compound & space group & case & experimental value & method & remark & calculated bandgap energy [eV] \\
\hline
monoclinic Ge$_{5}$N$_{8}$Si & No. 6 & - & - & DFT-r2SCAN & - & 3.02 \\
tetragonal Al$_{2}$LaO$_{6}$Y & No. 123 & - & - & HSE06@PBE & - & 4.86 \\
monoclinic AuO$_{4}$Ta & No. 13 & - & - & DFT-PBE & - & 0.00 \\
monoclinic Al$_{2}$GaP$_{3}$ & No. 9 & (001) plane strained biaxially by -1.5% & - & HSE06@PBE & - & 2.17 \\
trigonal AlGa$_{2}$In$_{3}$Sb$_{6}$ & No. 156 & P3m1-ordered, unlike-pair fraction 0% & - & HSEsol & doubtful: the step to a band edge, which was taken from another method's bands, may not hold here & 0.36 \\
TlAlSb2 & P-4m2 & +1.5% shear strain between [100] and [001] & - & DFT-r2SCAN & doubtful: so small a gap may close between the k-points & 0.02 \\
orthorhombic AlIn$_{2}$N$_{3}$ & No. 36 & - & - & DFT-PBEsol & - & 0.82 \\
orthorhombic Mo$_{2}$Se$_{3}$Te & No. 25 & (010) plane strained biaxially by -0.75% & Mo2Se3Te (alloy, P63/mmc): optical gap 1.42 eV (1 layer, photoluminescence peak) & HSE06@PBE & - & 1.12 \\